We ran MACE-MPA-0 (machine-learned potential) on Co4HfNbSi4 [Cmmm, #65] (+2.4% strain along the [100] axis, no transverse cell relaxation) (remark: without LO-TO splitting) and found that its maximum zone-center phonon frequency (no LO-TO splitting) is 471 cm^-1. We ran DFT (r2SCAN) on CaLaNi2Si4 [Amm2, #38] (P = 6 GPa) (remark: without LO-TO splitting) and found that its maximum zone-center phonon frequency (no LO-TO splitting) is 423 cm^-1. When Ta7Pt [I4/mmm, #139] (-0.5% [100] uniaxial strain) is calculated with DFT (r2SCAN) (remark: without LO-TO splitting), the maximum zone-center phonon frequency (no LO-TO splitting) is 191 cm^-1. Experiment gives ZrO2 (monoclinic, P21/c) a highest zone-centre phonon of 753 cm⁻¹ (powder, Raman spectroscopy). We ran r²SCAN+D3(BJ) on anatase-type zirconium oxide (remark: without LO-TO splitting) and found that its maximum zone-center phonon frequency (no LO-TO splitting) is 625 cm^-1. When InGaO3 II is calculated with DFT (PBEsol) (remark: without LO-TO splitting), the maximum zone-center phonon frequency (no LO-TO splitting) is 650 cm^-1. When AuBi [Cmcm, #63] is calculated with DFT (r2SCAN) (remark: without LO-TO splitting), the maximum zone-center phonon frequency (no LO-TO splitting) is 147 cm^-1. When Si2SnGe [Cc, #9] (-2% [001] uniaxial strain) is calculated with hybrid DFT (HSE06) (remark: without LO-TO splitting), the maximum zone-center phonon frequency (no LO-TO splitting) is 505 cm^-1. We ran DFT (PBEsol) on B6AlP5As2 [R3m] (remark: without LO-TO splitting) and found that its maximum zone-center phonon frequency (no LO-TO splitting) is 782 cm^-1.